Calculated properties

CaInAs (P63/mmc)
functional: PBE
bulk modulus: 39 GPa

Fe7Co (P2/m)
functional: MACE-MPA-0 (machine-learned potential)
bulk modulus: 212 GPa

hafnium germanate (HfGeO4) (Cmmm)
functional: LDA
bulk modulus: 245 GPa
measured: HfGeO4 (I41/a): bulk modulus 242 GPa (high-pressure angle-dispersive powder X-ray diffraction)

AlB2-type HfB2 (P6/mmm)
functional: r2SCAN+rVV10
bulk modulus: 264 GPa
measured: bulk modulus 222 GPa

TaMoW2 (F-43m)
functional: rev-vdW-DF2
bulk modulus: 275 GPa

TiPtNi2Si4 (Pm)
functional: PET-OMat-S (machine-learned potential)
bulk modulus: 150 GPa

Ag4AlGa3O8 (P-3m1)
functional: MACE-MPA-0 (machine-learned potential)
bulk modulus: 143 GPa

rhombohedral cesium tribromogermanate (R3m)
functional: PBEsol
bulk modulus: 16 GPa

CdHgV2O7 (C2)
functional: SevenNet-l3i5 (machine-learned potential)
bulk modulus: 72 GPa

B5P3As2 (R3m)
functional: PET-OMAD-S (machine-learned potential)
bulk modulus: 148 GPa

WSiO4 (P-421m)
functional: CHGNet 0.3.0 (machine-learned potential)
bulk modulus: 224 GPa

ReSSe (R3m)
functional: rev-vdW-DF2
bulk modulus: 50 GPa

MgLi (Pm-3m), lattice fixed to that of MgAg
functional: PBEsol
bulk modulus: 41 GPa

GaAl2P3 (P3m1)
functional: PBE+D3(BJ)
bulk modulus: 86 GPa

ZrGeSi2O8 (Pm)
functional: SevenNet-0 (machine-learned potential)
bulk modulus: 238 GPa

Ta6SnGe (Pm-3)
functional: PET-OMat-S (machine-learned potential)
bulk modulus: 182 GPa